orthorhombic Cs2GeF2BrCl3 in Fmm2
functional: PET-MAD-S 1.6 (machine-learned potential)
atomic volume: 29.3 Å³ per atom

triclinic Al2Ga3InAsSb5 in P1
functional: PBEsol
atomic volume: 28.6 Å³ per atom

tetragonal Sn2LaNaO6 in P4/mmm
functional: r2SCAN
atomic volume: 13.2 Å³ per atom

trigonal zirconium tungstate (ZrW2O8) in P-3m1
functional: SevenNet-l3i5+D3(BJ) (machine-learned potential)
atomic volume: 16.8 Å³ per atom
expt.: ZrW2O8 (P213): volume 17.44 Å³/atom (diffraction)

monoclinic BiSn2CaSb in P21/m
functional: PBEsol
atomic volume: 27.7 Å³ per atom

NaO in P42/mnm
functional: HSE06
atomic volume: 15.2 Å³ per atom
expt.: NaO (P-62m): volume 12.40 Å³/atom (diffraction)

tetragonal YBaSe2H in P4/mmm
functional: SG4
atomic volume: 25.5 Å³ per atom

In3Al6BC2 in C2/m
functional: PBEsol
atomic volume: 16.6 Å³ per atom